First-principles data

Q: What does LAK on r2SCAN geometries give for an O atom (bonded to 1 In and 2 Ga; 2.96 Å from the defect) at an O vacancy (charge 0; the missing O was bonded to 1 In and 2 Ga; nearest metals Ga at 1.6 Å, Ga at 1.6 Å, In at 2.7 Å, Ga at 3.2 Å and Zn at 3.3 Å) in amorphous In-Ga-Zn oxide (In:Ga:Zn = 2:1:2) (remark: such values missed their lab check; a learned potential made the glass; the sign means little, as η is near 1)?
A: The ¹⁷O quadrupolar coupling constant C_Q is 4.32 MHz.

Q: What does DFT (r2SCAN) give for a tantalum-for-aluminum substitution in scandium trialuminide (Pm-3m, #221) (remark: not checked against measurements)?
A: The defect formation energy relative to the lowest-energy Ta site at the Al-rich limit where a native defect becomes spontaneous is 2.74 eV, the defect formation energy relative to the lowest-energy Ta site at the Sc-rich limit where a native defect becomes spontaneous is 0.00 eV and the ΔEf relative to the most stable Ta site (midpoint chemical potentials) is 1.01 eV.

Q: What does ωB97M-V without VV10//ωB97X-D3(BJ) give for gaseous SiF2(OtBu) (name: (tert-butoxo)difluorosilicon)?
A: The dipole moment μ is 3.08 D.

Q: What does ωB97M-V//ωB97X-D3(BJ) give for the gas-phase dissociative electron attachment e⁻ + V(NEtMe)4 → V(NEtMe)3⁻ + NEtMe (remark: not checked against measurements)?
A: The Eth (thermochemical, 0 K) is 2.05 eV.

Q: What does r2SCAN+rVV10//rev-vdW-DF2 give for the reaction Ru(acac)2(CO)2* + O* → Ru(acac)2(CO)* + CO2* on Ru(0001) (acac: acetylacetonate) (remark: this method puts whole depositions too far uphill)?
A: The reaction energy E_rxn, non-interacting separate adsorbates is -0.05 eV.

Task: estimate the r2SCAN+rVV10//rev-vdW-DF2 result for iridium(III) iodide (Fddd, #70) (remark: on a k-mesh that can miss the band edges).
Answer: calculated band gap Eg 1.46 eV
In experiments on IrI3 (C2/m), the band gap is 1.49 eV (powder, 295 K, diffuse reflectance).

Task: estimate the transition-state theory on HSE06-D3(BJ)//r2SCAN+rVV10 result for bis(ethylcyclopentadienyl)ruthenium adsorbed on a full inhibitor layer of aniline (bound by aniline + OH* → C6H6N* + H2O; 3.9 per nm²) on amorphous Ta2O5 with 4.7 OH per nm² (1.27 nm² cell, gas at 10 Pa) (remark: not checked against measurements; one patch of a glass that a learned potential made; the slab has a lower form; with estimated vibrations).
Answer: common logarithm of the fraction of sites occupied by the intact molecule at equilibrium at 250 °C, disregarding reactions -7.5

Q: What does HSE06-D3(BJ)//r2SCAN+rVV10 give for the reaction O-H* + MoO2Cl2 → O-MoO2Cl* + HCl at a full inhibitor layer of methanethiol (bound by MeSH + OH* → CH3S* + H2O; 4.5 per nm²), less one molecule per cell, on amorphous Al2O3 with 7.2 OH per nm² (1.11 nm² cell) (remark: not checked against measurements; one patch of a glass that a learned potential made; the slab has a lower form)?
A: The energy of the adsorbed products relative to the separated reactants is -1.03 eV.